HgBa2Ca2Zn3O8 (P4/mmm) (uniaxial strain ε = -0.8% along [100]) was studied in GGA-PBEsol, where its atomic volume equals 15 Å³ per atom.

Within PET-MAD-S 1.6 (machine-learned potential), LiBiTa2N4 (I-4m2) (remark: without LO-TO splitting) is found to have a highest-frequency Γ mode without LO–TO splitting of 562 1/cm.

Within GGA-PBEsol, the tantalum niobium nitride Ta2NbN3 (P-62m) (at 2 gigapascals) is found to have a theoretical electronic band gap of 0.0 eV.

the strontium calcium zirconium oxide SrCaZr2O6 (P4/mmm) was studied in GGA-PBEsol (remark: doubtful), where its hole effective mass mh* harmonically averaged over directions equals 1.261 m_0.

Within HSE06 hybrid DFT, Ba3SrZr2Sn2O12 (I4mm) is found to have a theoretical electronic band gap of 4.1 eV.

Ba4P2FCl (C2/m) (under biaxial strain of +1% in the (010) plane) was studied in PBE+D4, where its atomic volume equals 33 Å³ per atom.

GeSi5N8 (Pm) (under biaxial strain of -2.4% in the (100) plane) was studied in GFN1-xTB (tight binding), where its atomic volume equals 11 Å³ per atom.

CaZnFe4O8 (R3m) (-1.5% uniaxial strain along [1-100]) was studied in GGA-PBE, where its lattice parameter a equals 5.894 Å, its lattice parameter c equals 15.52 Å and its volumetric mass density equals 4.815 g/cc.

Within AM05, spinel cadmium indate (Fd-3m) (under biaxial strain of +0.8% in the (001) plane) is found to have a theoretical electronic band gap of 0.8 eV.

Within GW (G₀W₀@PBE), BaPbZr2O6 (Cmmm) is found to have a theoretical min. direct gap of 4.189 eV.

the barium titanium tin oxide BaTi2SnO6 (P4/mmm) was studied in GGA-PBE, where its theoretical min. direct gap equals 1.027 eV.

Within GGA-PBEsol, Mg2PdZn intermetallic (P4/mmm) (uniaxial strain ε = -1% along [110]) is found to have a theoretical electronic band gap of 0.0 eV.

Within GGA-PBEsol, the silver magnesium gallium selenide AgMg2GaSe4 (Pmn2_1) (under biaxial strain of +2.4% in the (010) plane) is found to have a hole effective mass mh* harmonically averaged over directions of 0.405 m_0, a strain energy Es of 6.441 meV/atom and a mean in-plane stress σ∥ (positive = tensile) of 1.740 GPa.

tungsten triselenide (P6/mmm) was studied in r2SCAN+D3(BJ), where its DOS near EF (about ±0.4 eV) equals 0.669 states/eV per atom and its ΔE relative to P-421m equals 207.2 meV/atom.

Al2CS (R3m) (under biaxial strain of -2% in the (0001) plane) was studied in GGA-PBE, where its strain energy Es equals 11.09 meV/atom and its mean in-plane stress σ∥ (positive = tensile) equals -5.819 GPa.

lanthanum lutetium oxide (P3m1) was studied in LAK, where its average electron effective mass equals 1.19 m_0.

the scandium indium nitride Sc2InN3 (P-3m1) was studied in optB86b-vdW, where its lowest zone-centre optic mode frequency (negative when imaginary) equals 120.5 1/cm.

Within GGA-PBE, lithium arsenate (I4/mmm) is found to have a theoretical min. direct gap of 1.589 eV.

Within DFT-LDA, Nb3Mo3Co7 (R3m) (+2% uniaxial strain along [0001]) is found to have a DOS near EF (about ±0.4 eV) of 1.206 states/eV per atom, a strain energy Es of 6.203 meV/atom and a longitudinal stress in uniaxial tension (+) or compression (−) of 8.100 GPa.

Within rev-vdW-DF2, Pb2Si3C3Sn2 (R3m) is found to have a DOS near EF (about ±0.2 eV) of 0.312 states/eV per atom.

low kalsilite (KAlSiO4) (under biaxial strain of +2% in the (0001) plane) was studied in GGA-PBEsol (remark: doubtful), where its lowest zone-centre optic mode frequency (negative when imaginary) equals 47.74 1/cm.

silicon carbide (Pmma) was studied in r2SCAN meta-GGA, where its lattice parameter a equals 3.011 Å, its cell parameter along the b axis equals 3.107 Å, its lattice parameter c equals 9.102 Å, its volumetric mass density equals 3.128 g/cc, its mean nearest-neighbor separation equals 1.837 Å and its shortest interatomic distance involving Si equals 1.863 Å. As measured, SiC (phase not stated) has a density of 3.16 g/cm³.

Within RPBE, Ti2CSi (R-3m) (under biaxial strain of +1.5% in the (10-10) plane) is found to have an atomic volume of 14 Å³ per atom.

Within GGA-PBEsol, the lead iron niobium oxide Pb2FeNbO6 (P4/mmm) (uniaxial strain ε = -0.8% along [001]) is found to have an average lateral strain of 0.199 %.

Within SCAN, Cs2PdF6 (Fm-3m) (+1% uniaxial strain along [111]) is found to have an average electron effective mass of 3.23 m_0.

HfSTe (P3m1) was studied in rVV10, where its lattice parameter a equals 3.820 Å, its lattice parameter c equals 25.48 Å, its volumetric mass density equals 6.975 g/cc and its mean nearest-neighbor separation equals 2.715 Å.

MoSi4C5 (P3m1) (uniaxial strain ε = +2.4% along [11-20]) was studied in GFN1-xTB (tight binding), where its atomic volume equals 12 Å³ per atom.

Lu2PCl2Br (P2/m) was studied in rev-vdW-DF2, where its hole effective mass mh* harmonically averaged over directions equals 2.219 m_0.

Within GGA-PBE, Sr2Cu2SiGe (Pmm2) (remark: doubtful: it includes the strain energy of another functional's geometry) is found to have a formation enthalpy of -0.4 eV per atom.

Al4PAs3 (Pmm2) (under biaxial strain of +1.5% in the (001) plane) was studied in GFN1-xTB (tight binding), where its atomic volume equals 22 Å³ per atom.

Within r2SCAN meta-GGA, ZrGe2SiO8 (C2/m) is found to have an atomic volume of 10 Å³ per atom.

D019 V3Sn was studied in PET-OMat-S (machine-learned potential), where its atomic volume equals 16 Å³ per atom. Experimentally, V3Sn (P63/mmc) has a volume of 15.99 Å³/atom (diffraction).